Simulation summary

MACE-MPA-0 (machine-learned potential) run on ordered Hf0.4Zr0.6S2 (space group I4/mmm, No. 139) (remark: without LO-TO splitting) finished: highest Γ-point phonon frequency = 289 cm^-1
PBEsol run on LiC (space group Immm), +1.2% biaxial strain in the (001) plane (remark: without LO-TO splitting) finished: highest Γ-point phonon frequency = 1878 cm^-1 [observed: unstrained LiC (Immm): highest zone-centre phonon 1872 cm⁻¹ (powder, Raman at room temperature)]
PET-MAD-S 1.6 (machine-learned potential) run on Al4 C2 Ge1 (space group R3m, No. 160) (remark: without LO-TO splitting) finished: highest Γ-point phonon frequency = 831 cm^-1
PET-OMat-S (machine-learned potential) run on Ge1 O3 Sn1 (space group Amm2, No. 38) (remark: without LO-TO splitting) finished: highest Γ-point phonon frequency = 662 cm^-1
PET-OMAD-S (machine-learned potential) run on C1 Ge1 Hf1 Sn1 (space group P3m1, No. 156) (remark: without LO-TO splitting) finished: highest Γ-point phonon frequency = 655 cm^-1
r²SCAN run on orthorhombic Ca2Si, uniaxial strain ∥ [010]: -3% (remark: without LO-TO splitting) finished: highest Γ-point phonon frequency = 275 cm^-1
PET-OMat-S (machine-learned potential) run on rock-salt TiN (space group Fm-3m) (remark: without LO-TO splitting) finished: highest Γ-point phonon frequency = 487 cm^-1
PBE run on ordered ZnTe0.5S0.5 (space group P-4m2, No. 115) (remark: without LO-TO splitting) finished: highest Γ-point phonon frequency = 248 cm^-1
PET-MAD-S 1.6 (machine-learned potential) run on Mo1 P1 (space group P-6m2, No. 187), biaxial ε∥ = -2.4%, (0001) plane (remark: without LO-TO splitting) finished: highest Γ-point phonon frequency = 373 cm^-1 [observed: unstrained Mo1 P1 (P-6m2): highest zone-centre phonon 409 cm⁻¹ (single crystal, Raman at room temperature)]
PBE run on C2 Nb3 V1 (space group P3m1, No. 156), sheared by +1.2% between the [0001] and [11-20] axes (remark: without LO-TO splitting) finished: highest Γ-point phonon frequency = 630 cm^-1
ADP (force field) run on ZrNb5 (space group P2/m) (remark: without LO-TO splitting) finished: highest Γ-point phonon frequency = 185 cm^-1
PBEsol run on tetragonal BaTiO3, uniaxial strain ∥ [110]: -1.2% (remark: without LO-TO splitting) finished: highest Γ-point phonon frequency = 533 cm^-1 [observed: unstrained BaTiO3 (P4mm): highest zone-centre phonon 519 cm⁻¹ (polycrystal, Raman)]
PBEsol run on Pd1 Ti2 Zn1 (space group P4/mmm, No. 123), biaxial ε∥ = +2%, (001) plane (remark: without LO-TO splitting) finished: highest Γ-point phonon frequency = 260 cm^-1
PET-OMat-S (machine-learned potential) run on S1 Se1 Ti1, isolated sheet, in the HfSSe lattice (remark: without LO-TO splitting) finished: highest Γ-point phonon frequency = 300 cm^-1
MACE-MPA-0 (machine-learned potential) run on Bi1 Ga2 La1 O6 (space group P-3m1, No. 164) (remark: without LO-TO splitting) finished: highest Γ-point phonon frequency = 677 cm^-1
rigid-ion Morse (force field) run on Cu2 Mg1 O4 Si1 (space group P-3m1, No. 164) (remark: without LO-TO splitting) finished: highest Γ-point phonon frequency = 1089 cm^-1
PBEsol run on Mo1 Ta1 (space group Cmmm, No. 65) (remark: without LO-TO splitting) finished: highest Γ-point phonon frequency = 225 cm^-1
PET-MAD-S 1.6 (machine-learned potential) run on ordered Ta0.5Nb0.5C (space group R-3m, No. 166) (remark: without LO-TO splitting) finished: highest Γ-point phonon frequency = 609 cm^-1
EAM (force field) run on Ag1 Al1 Cu1 (space group P3m1, No. 156) (remark: without LO-TO splitting) finished: highest Γ-point phonon frequency = 260 cm^-1
PBE run on Al1 As1 Ga1 Sb1 (space group Pmm2, No. 25) (remark: without LO-TO splitting) finished: highest Γ-point phonon frequency = 337 cm^-1
PBEsol run on CO2 (space group P3221), at 2.5 GPa (remark: without LO-TO splitting) finished: highest Γ-point phonon frequency = 1189 cm^-1 [observed: CO2 (alpha-CO2 (cubic), Pa-3): highest zone-centre phonon 2344 cm⁻¹ (film, 65 K, infrared transmission spectroscopy)]
PBEsol run on HfZr3O8 (space group P-4m2) (remark: without LO-TO splitting) finished: highest Γ-point phonon frequency = 651 cm^-1
PET-OMAD-S (machine-learned potential) run on ordered Ba0.75Sr0.25Si2 (space group Cmmm, No. 65) (remark: without LO-TO splitting) finished: highest Γ-point phonon frequency = 419 cm^-1
MACE-MPA-0 (machine-learned potential) run on NaLaHf2O6 (space group P4/mmm) (remark: without LO-TO splitting) finished: highest Γ-point phonon frequency = 789 cm^-1